antiperovskite SnCa3O [Pm-3m]
functional: HSE06
cell volume per atom: 22.5 Å³ per atom
expt.: volume 22.59 Å³/atom (diffraction)

europium monosilicide [Cmcm]
functional: r²SCAN
cell volume per atom: 24.9 Å³ per atom

AgPd9Ta2 [I4/mmm]
functional: r²SCAN
cell volume per atom: 15.3 Å³ per atom

Gd3Sn [Pm-3m]
functional: r²SCAN
cell volume per atom: 29.1 Å³ per atom

2H-tantalum disulphide, spin polarisation off
functional: r2SCAN+rVV10
cell volume per atom: 19.4 Å³ per atom
expt.: TaS2 (P63/mmc): volume 19.18 Å³/atom (diffraction)

manganese(II) tantalate [P42/mnm]
functional: HSE06
cell volume per atom: 11.8 Å³ per atom
expt.: MnTa2O6 (Pbcn): volume 11.71 Å³/atom (diffraction)

NbCaB4 [P6/mmm]
functional: GGA-PBEsol
cell volume per atom: 10.2 Å³ per atom

ZrGeTe3 [Pnma]
functional: r²SCAN
cell volume per atom: 33.6 Å³ per atom

lanthanum orthoantimonate [P21/c]
functional: r2SCAN+rVV10
cell volume per atom: 13.6 Å³ per atom

Ba2CdB6O12 [R-3]
functional: r²SCAN
cell volume per atom: 12.2 Å³ per atom

In32O47S [C2]
functional: r2SCANh
cell volume per atom: 12.8 Å³ per atom

BeZr [Pm-3m]
functional: r²SCAN
cell volume per atom: 15.8 Å³ per atom

Ga3RuBa [Cmcm]
functional: r²SCAN
cell volume per atom: 21.6 Å³ per atom

Hf7LuSr8N16 [C2/m]
functional: r2SCANh
cell volume per atom: 14.4 Å³ per atom

Ti2TaWB4 [Pmm2]
functional: r²SCAN
cell volume per atom: 10.5 Å³ per atom

Ru4Mn2BaO11 [C2/c]
functional: r²SCAN
cell volume per atom: 11.3 Å³ per atom

ordered Ta1.5Nb0.5Se [P4mm]
functional: r2SCAN+rVV10
cell volume per atom: 18.9 Å³ per atom

RhPtCa2O6 [C2/m]
functional: r²SCAN
cell volume per atom: 11.2 Å³ per atom

Fe3Rh4Si [R-3m]
functional: r²SCAN
cell volume per atom: 13.1 Å³ per atom

RuScP [P-62m]
functional: r²SCAN
cell volume per atom: 14.9 Å³ per atom

PtK2Se2 [Immm]
functional: r2SCAN+rVV10
cell volume per atom: 26.4 Å³ per atom

ZnCu2SiSe2S2 [C2]
functional: r2SCAN+rVV10
cell volume per atom: 19.2 Å³ per atom

BaSBr [Immm]
functional: r²SCAN
cell volume per atom: 35.6 Å³ per atom

langasite-type barium tantalum gallium silicate
functional: r²SCAN
cell volume per atom: 14.3 Å³ per atom
expt.: volume 14.17 Å³/atom (298 K, diffraction)